Q: What does PBEsol give for HgZn2Te3 (space group I-4m2)?
A: The mean electron mass is 0.04 electron masses.

Task: estimate the PBEsol result for Be2CaP2 (space group P-3m1, #164).
Answer: density 2.548 g/cm³, mean distance to the nearest neighbour 2.349 Å, lattice constant a 3.715 Å, lattice constant c 6.547 Å and mean distance from the Be site to its 7 nearest neighbours 2.425 Å
When it is measured, a = 3.76, c = 6.641 Å (Guinier X-ray powder diffraction).

Q: What does SCC-DFTB (tight binding) give for 4H-metallic silver (-4.5% biaxial strain in the (0001) plane, other dimensions held)?
A: The density of states within about 0.2 eV of the Fermi level is 0.316 states/eV per atom, the mean Fermi velocity is 12.12 10⁵ m/s, the energy relative to the unstrained cell is 63.28 meV/atom and the mean in-plane stress, positive in tension is -12.92 GPa.

Task: estimate the optB88-vdW result for C2NTaTi2 (space group P-3m1, #164).
Answer: density of states within about 0.2 eV of the Fermi level 0.349 states/eV per atom

Q: What does PET-OMAD-S (machine-learned potential) give for LaNi2B2C (lanthanum nickel borocarbide) (space group I4/mmm, #139)?
A: The elastic constant C44 is 27.98 GPa, the Poisson's ratio (Hill average) is 0.354, the longitudinal speed of sound in a polycrystal is 5.739 km/s, the transverse speed of sound in a polycrystal is 2.726 km/s and the elastic Debye temperature is 405.2 K.
Experimentally, it has a Debye temperature of 495 K (calorimetric, specific heat).

Q: What does LDA give for zinc blende aluminum monophosphide (space group F-43m, #216)?
A: The calculated smallest direct gap is 3.207 eV.
When it is measured, the smallest direct gap is 3.6 eV (cubic, 4.2 K, at Γ point).

Q: What does r2SCAN+SOC give for GeIrRuV (space group P4mm, #99)?
A: The volume is 13.7 Å³ per atom.

Q: What does PBEsol give for B2 CoAl (space group Pm-3m) (-0.8% biaxial strain in the (001) plane)?
A: The resistivity times mean free path, ρλ (in the basal plane) is 18.66 10⁻¹⁶ Ω m², the resistivity times mean free path, ρλ (along c) is 14.93 10⁻¹⁶ Ω m², the energy relative to the unstrained cell is 1.478 meV/atom and the mean in-plane stress, positive in tension is -2.566 GPa.

Q: What does PBEsol give for NTiW (space group R3m, #160)?
A: The elastic Debye temperature is 408.7 K.

Task: estimate the SCAN result for Li2O (dilithium oxide) (space group Fm-3m, #225) (at 4 GPa).
Answer: volume 7.8 Å³ per atom
As measured, Li2O (Fm-3m) at ambient pressure has a volume of 8.18 Å³/atom (diffraction).

Q: What does PBE give for ordered Ga0.5Al0.5Sb (space group P-4m2, #115)?
A: The volume is 30.0 Å³ per atom.

Task: estimate the PBEsol result for BGaPSb (space group P3m1, #156) (at 6 GPa).
Answer: change in volume -5.620 %

Q: What does LDA give for C2Hf2NTa (space group P-3m1, #164)?
A: The energy of formation is -1.41 eV per atom.

Task: estimate the PBE result for Al2As2InN (space group I-4m2, #119).
Answer: volume 19.6 Å³ per atom

Q: What does r2SCAN give for PbFCl-type BaFI (remark: doubtful)?
A: The hole mass (harmonic mean over directions) is 1.012 m_e.

Q: What does RPBE give for antiperovskite La3InN (space group Pm-3m)?
A: The volume is 28.1 Å³ per atom.
When La3InN (Pm-3m) is measured, the volume is 26.96 Å³/atom (diffraction).